[PET-OMat-S (machine-learned potential)] NiAu3 [I4/mmm]: mean atomic volume = 16.2 Å³ per atom
[HSE] Ge3Si4C3 [No. 8], under biaxial strain of +0.5% in the (100) plane: mean atomic volume = 14.3 Å³ per atom
[r²SCAN] K2CuAuI6 [No. 139]: mean atomic volume = 39.3 Å³ per atom
[SOGGA] RhNi4Al5 [No. 156], at a pressure of 2 GPa: mean atomic volume = 12.6 Å³ per atom
[r²SCAN] YZnGa2 [P4/nmm]: mean atomic volume = 19.7 Å³ per atom
[SevenNet-0 (machine-learned potential)] FePt4Ni2Pd [No. 6]: mean atomic volume = 13.9 Å³ per atom
[rVV10] α-oxygen [No. 12], at a pressure of 4.5 GPa: mean atomic volume = 12.7 Å³ per atom
[GGA-PBEsol] Pd9AgBi2 [No. 123], at a pressure of 6 GPa: mean atomic volume = 15.7 Å³ per atom
[GGA-PBEsol] InAg2Sb [No. 11]: mean atomic volume = 21.2 Å³ per atom
[GGA-PBEsol] cubic tin monotelluride: mean atomic volume = 31.0 Å³ per atom [lab value: volume 31.45 Å³/atom (diffraction)]
[r2SCAN-L] Cr [Fm-3m]: mean atomic volume = 11.6 Å³ per atom [lab value: volume 12.46 Å³/atom (diffraction)]
[HISS] Sc4SbTe4 [No. 12], +2% [001] uniaxial strain: mean atomic volume = 28.0 Å³ per atom
[GGA-PBEsol] Li2CdGeSe3Te [No. 8]: mean atomic volume = 25.5 Å³ per atom
[r²SCAN] TiReFe4 [F-43m]: mean atomic volume = 12.9 Å³ per atom
[rev-vdW-DF2] H5NCl2 [Imm2]: mean atomic volume = 13.7 Å³ per atom
[DFT-LDA] CBrAs [No. 160]: mean atomic volume = 25.1 Å³ per atom
[r²SCAN] BaCaSr2Zn2Bi4 [No. 8], under biaxial strain of +3% in the (001) plane: mean atomic volume = 35.0 Å³ per atom
[GGA-PBEsol] In2AlGaSe6 [No. 1], +0.75% [001] uniaxial strain: mean atomic volume = 26.6 Å³ per atom
[r2SCAN+rVV10] Pt4In [No. 74]: mean atomic volume = 16.1 Å³ per atom
[GGA-PBEsol] Nb2CoCu [No. 139], -1.5% [110] uniaxial strain: mean atomic volume = 14.0 Å³ per atom
[Stillinger-Weber (force field)] Hg2Zn4S2Te3Se [No. 8]: mean atomic volume = 26.0 Å³ per atom
[HSE] Ta6W5Nb [Immm], -0.5% biaxial strain in the (001) plane: mean atomic volume = 16.8 Å³ per atom
[GGA-PBEsol] AgGaS2 [R3m]: mean atomic volume = 18.6 Å³ per atom [lab value: AgGaS2 (I-42d): volume 21.30 Å³/atom (diffraction)]
[r²SCAN] AgCuHgSnTe4 [No. 82], -3% [100] uniaxial strain: mean atomic volume = 31.8 Å³ per atom
[GGA-PBEsol] PbZn3S2Se2 [No. 35]: mean atomic volume = 23.2 Å³ per atom
[MACE-MPA-0 (machine-learned potential)] AgLiCdSiS4 [No. 82]: mean atomic volume = 22.0 Å³ per atom
[GGA-PBEsol] PdCo2Pt5Ni2 [No. 10], +2% [100] uniaxial strain: mean atomic volume = 13.4 Å³ per atom
[r²SCAN] delafossite RhPdO2, -2.4% [0001] uniaxial strain: mean atomic volume = 12.0 Å³ per atom
[r²SCAN] InAl2P3 [No. 12], at a pressure of 0.5 GPa: mean atomic volume = 22.4 Å³ per atom
[r²SCAN] ZrNbCN [No. 51], under biaxial strain of -0.5% in the (001) plane: mean atomic volume = 11.6 Å³ per atom
[r²SCAN] magnesium monosulfide [No. 186], P63mc starting geometry: mean atomic volume = 22.6 Å³ per atom [lab value: MgS (Fm-3m): volume 17.61 Å³/atom (diffraction)]
[BEEF-vdW] MgSc2Ni [P4/mmm]: mean atomic volume = 19.9 Å³ per atom